First-principles data

Formula & Symmetry & System & Theory & Remark & Result & experiment \\
\hline
Ge$_3$Sn (11-20) & R3m & 6.4 Å film with H-terminated surfaces & r2SCAN & - & ionization potential 4.81 eV & - \\
MoSeTe & P-3m1 & freestanding sheet, 4L & LDA & - & ionization potential 4.37 eV & - \\
Si4C3Sn & P3m1 & - & PBE & - & density 4.103 g/cm³; mean distance to the nearest neighbour 1.967 Å; mean distance from C to its 4 nearest neighbours 1.830 Å & - \\
InMo7 & Im-3m & - & PBE & - & computed band gap 0.00 eV & - \\
corundum-type In2O3 & R-3c & (0001) surface, 4.8 Å film & PBE & - & computed smallest direct gap 1.252 eV & bulk In2O3 (cubic bixbyite, Ia-3): band gap 2.9 eV \\
AgCrSe2 & R3m & (11-20) surface, 5.6 Å film & PBEsol & - & computed band gap 0.00 eV & bulk AgCrSe2 (ordered layered phase, R3m): band gap 0.5 eV (single crystal, optical conductivity from reflectivity) \\
cubic GeTe (1 0 0) & - & film thickness 12.0 Å & PBE & doubtful: it includes the strain energy of another functional's geometry & surface energy 0.09 J/m² & - \\
Ge$_2$S$_3$Sb$_2$Se$_2$ & Cm & - & LDA & - & volume 23.5 Å³ per atom & - \\
Nb3Co3Ge2Si & P-62m & - & SevenNet-l3i5 (machine-learned potential) & - & volume 14.1 Å³ per atom & - \\
InN$_2$Sc & P3m1 & neutral indium self-interstitial ($\mathrm{In_{i}}$), referenced to the elemental phases, 36 atoms per supercell, biaxial ε$_∥$ = -1% in (0001) & revPBE & doubtful: it includes the strain energy of another functional's geometry & formation energy 6.89 eV & - \\
L1₁-ordered CuPt (10-10) & - & film thickness 3.9 Å & CHGNet 0.3.0 (machine-learned potential) & - & surface energy 1.24 J/m² & - \\
NaCuAs & P63/mmc & (11-20) surface, 8.1 Å film & r2SCAN & doubtful: it includes the strain energy of another functional's geometry & surface energy 0.87 J/m² & - \\